{"formula": "Ga2Al3AsSb4", "sg": "Cm", "xc": "mBJ", "remark": "doubtful", "electron effective mass [m₀]": 0.19}
{"formula": "RaSb2O6", "sg": "P-31m", "case": "+3% equibiaxial strain in (0001), other strain components zero", "xc": "SCAN0", "calculated electronic band gap [eV]": 4.96}
{"formula": "HfZrB4", "sg": "P6/mmm", "xc": "r²SCAN+D3(BJ)-ATM", "volume per atom [Å³/atom]": 10.0}
{"formula": "Cu3AsS4", "sg": "Pmc21", "xc": "HSEsol", "calculated electronic band gap [eV]": 0.00, "expt.": "Cu3AsS4 (Pmn21): band gap 1.28 eV (powder, diffuse reflectance absorption edge)"}
{"formula": "Ag2CdSiS4", "sg": "Pmn21", "xc": "HSE06", "calculated smallest valence-to-conduction band gap at the same k-point [eV]": 2.242, "expt.": "band gap 2.56 eV (powder, diffuse reflectance)"}
{"formula": "Hf6AlGaN", "sg": "P3m1", "case": "at the lattice parameters of Hf6InGaN", "xc": "vdW-DF-C09", "calculated electronic band gap [eV]": 0.00}
{"formula": "CdSiO3", "sg": "P21/c", "xc": "PBEsol", "a-axis lattice constant [Å]": 6.974, "b lattice parameter [Å]": 7.281, "c-axis length [Å]": 15.06, "ρ [g cm⁻³]": 4.930, "⟨d_NN⟩ [Å]": 1.745, "conventional unit cell angle β [deg]": 95.00, "expt.": "a = 6.946, b = 7.256, c = 15.07 Å (on the paper's own axes), density 4.928 g/cm³"}
{"formula": "KCaHgSb", "sg": "P-43m", "xc": "PBEsol", "remark": "without LO-TO splitting", "highest phonon wavenumber at q = 0 (without LO–TO splitting) [cm⁻¹]": 204}
{"formula": "purple plague (gold dialuminide)", "case": "(111) in-plane biaxial strain of -1%", "xc": "r²SCAN", "calculated electronic band gap [eV]": 0.00, "expt.": "unstrained AuAl2 (Fm-3m): band gap 0 eV (a metal, no gap)"}
{"formula": "MgScPdNi", "sg": "F-43m", "xc": "r²SCAN-L", "DOS near E_F (about ±0.2 eV) [states/eV per atom]": 0.650, "avg. Fermi velocity v_F [10⁵ m/s]": 5.363}
{"formula": "C9H10N2", "sg": "P21", "xc": "SCAN+rVV10", "electron effective mass [m₀]": 1.31}
{"formula": "VNbWRu3", "sg": "P4mm", "xc": "LDA", "DOS near E_F (about ±0.2 eV) [states/eV per atom]": 0.978}
{"formula": "Ba3SrGe2O8", "sg": "Amm2", "xc": "MACE-MPA-0 (machine-learned potential)", "volume per atom [Å³/atom]": 15.0}
{"formula": "CsHAs2MoO9", "sg": "P21/c", "xc": "r²SCAN", "remark": "doubtful: two programs disagree under PBEsol", "c-axis length [Å]": 9.831, "⟨d_NN⟩ (As site, 4-fold coordination) [Å]": 1.694}
{"formula": "Li5NI2", "sg": "Immm", "xc": "PBEsol", "remark": "without LO-TO splitting", "highest phonon wavenumber at q = 0 (without LO–TO splitting) [cm⁻¹]": 618}
{"formula": "SnCl3F3Si", "sg": "C2/m", "xc": "r²SCAN+D3(BJ)", "ρ [g cm⁻³]": 2.739, "⟨d_NN⟩ [Å]": 1.987, "a-axis lattice constant [Å]": 12.71, "b lattice parameter [Å]": 9.872, "c-axis length [Å]": 6.126, "conventional unit cell angle β [deg]": 102.0}